{"formula": "RhCo3", "sg": "Cmmm", "case": "-0.8% biaxial strain in the (010) plane", "xc": "MACE-MPA-0 (machine-learned potential)", "atomic volume [Å3/atom]": 11.9}
{"formula": "Si5C4Ge", "sg": "P3m1", "xc": "r2SCAN+rVV10", "atomic volume [Å3/atom]": 12.6}
{"formula": "tetragonal SrHfO3", "sg": "I4/mcm", "xc": "SevenNet-l3i5 (machine-learned potential)", "atomic volume [Å3/atom]": 13.9}
{"formula": "demicheleite-(Cl) (bismuth sulfochloride)", "sg": "Pnma, No. 62", "case": "under biaxial strain of -1% in the (001) plane", "observed": "unstrained BiSCl (Pnma): volume 25.33 Å³/atom (diffraction)", "xc": "PBE+D3(BJ)", "atomic volume [Å3/atom]": 25.2}
{"formula": "ruthenium iridium niobium oxide RuIr2NbO8", "sg": "Imm2, No. 44", "xc": "PBEsol", "atomic volume [Å3/atom]": 10.9}
{"formula": "HfZr", "sg": "R-3m", "xc": "PET-OMat-S (machine-learned potential)", "atomic volume [Å3/atom]": 22.8}
{"formula": "Hf3Ti4N7", "sg": "Immm", "xc": "r2SCAN", "atomic volume [Å3/atom]": 10.5}
{"formula": "ScBiSe2Te", "sg": "R3m", "xc": "optB88-vdW", "atomic volume [Å3/atom]": 28.5}
{"formula": "sodium hydrogen selenate", "sg": "P2_1/c, No. 14", "case": "ε_[001] = -1.2%, uniaxial", "observed": "unstrained NaHSeO4 (P21/c): volume 13.01 Å³/atom (diffraction)", "xc": "SevenNet-0+D3(BJ) (machine-learned potential)", "atomic volume [Å3/atom]": 13.0}
{"formula": "alpha-tin", "observed": "volume 34.19 Å³/atom (diffraction)", "xc": "GFN1-xTB (tight binding)", "atomic volume [Å3/atom]": 34.4}
{"formula": "Ti2V2Si3Hf", "sg": "Pmmm, No. 47", "xc": "PBEsol", "atomic volume [Å3/atom]": 14.5}
{"formula": "barium cadmium antimonide Ba3Cd2Sb4", "sg": "C2/m, No. 12", "case": "ε_[010] = +1%, uniaxial", "observed": "unstrained Ba3Cd2Sb4 (C2/m): volume 34.31 Å³/atom (120 K, diffraction)", "xc": "PBE", "atomic volume [Å3/atom]": 36.2}
{"formula": "In3Ga3S2Se4", "sg": "Cm", "case": "-1% uniaxial strain along [100]", "xc": "r2SCAN+D3(BJ)", "atomic volume [Å3/atom]": 25.9}
{"formula": "Ge6SnSe7", "sg": "I4/mmm, No. 139", "xc": "PBE", "atomic volume [Å3/atom]": 23.8}
{"formula": "Nb4CN3", "sg": "Pm, No. 6", "case": "under biaxial strain of -0.5% in the (100) plane", "xc": "PBE", "atomic volume [Å3/atom]": 12.0}
{"formula": "Al3Se2S", "sg": "Cm, No. 8", "xc": "LDA", "atomic volume [Å3/atom]": 23.1}
{"formula": "titanium tantalum aluminum carbide TiTa8AlC6", "sg": "P-6m2, No. 187", "case": "ε_[11-20] = -1%, uniaxial", "xc": "PET-OMat-S (machine-learned potential)", "atomic volume [Å3/atom]": 13.0}
{"formula": "yttrium manganese iron oxide Y2MnFeO6", "sg": "P-6m2, No. 187", "case": "under 16 GPa pressure", "xc": "PET-OMat-S (machine-learned potential)", "remark": "not the ground state", "atomic volume [Å3/atom]": 11.8}
{"formula": "sodium oxide", "sg": "Fm-3m, No. 225", "observed": "volume 14.25 Å³/atom (diffraction)", "xc": "PBEsol", "atomic volume [Å3/atom]": 14.1}
{"formula": "L21-TiNi2Al", "xc": "WC", "atomic volume [Å3/atom]": 12.5}
{"formula": "chromium vanadium sulfide CrVS4", "sg": "P-6m2, No. 187", "xc": "PBE+D3(BJ)", "atomic volume [Å3/atom]": 15.9}
{"formula": "sodium iodide", "sg": "Fm-3m, No. 225", "case": "under biaxial strain of +0.8% in the (110) plane", "observed": "unstrained NaI (Fm-3m): volume 33.90 Å³/atom (diffraction)", "xc": "PBEsol", "atomic volume [Å3/atom]": 33.0}
{"formula": "CuGeO2", "sg": "P4/nmm, No. 129", "case": "under 7.5 GPa pressure", "xc": "SevenNet-l3i5 (machine-learned potential)", "remark": "doubtful: it relaxed to a cell whose proportions differ from the given one's by over 8%", "atomic volume [Å3/atom]": 13.1}
{"formula": "PbZn4SeTe4", "sg": "R3m, No. 160", "xc": "PET-MAD-S 1.6 (machine-learned potential)", "atomic volume [Å3/atom]": 30.2}